First-principles data

| formula | symmetry | case | lab value | theory | remark | result |
|---|---|---|---|---|---|---|
| ordered Ga0.5Al0.5N | P3m1 | +2% biaxial strain in the (11-20) plane | - | PBE+D3 | - | volume 11.4 Å³/atom |
| Eu5CuSb3 | P63/mcm | - | - | PBE+U | - | largest spin moment on one atom 6.750 μB |
| wurtzite GaP | P63mc | - | GaP (F-43m): volume = 20.24 Å³/atom (diffraction) | revPBE | - | volume 21.3 Å³/atom |
| ScB5P6 | Amm2 | - | - | GFN1-xTB (tight binding) | - | density of states within about 0.4 eV of the Fermi level 0.623 states/eV per atom |
| GeSe | P63/mmc | - | GeSe (Pnma): formation enthalpy = -50.3 kJ/mol (298.15 K) | r2SCAN+rVV10 | doubtful: it includes the strain energy of another functional's geometry | energy of formation -0.08 eV/atom |
| In6P5As | C222 | - | - | r²SCAN | - | lowest optical phonon at the zone centre (negative if imaginary) 60.68 cm⁻¹ |
| In6PtGe2O9 | Fm-3m | - | - | HSE06@PBE | - | theoretical band gap 2.26 eV |
| cubic KNbO3 | - | - | KNbO3 (P4mm): volume = 12.98 Å³/atom (diffraction) | PET-MAD-S 1.6+D3(BJ) (machine-learned potential) | - | volume 12.7 Å³/atom |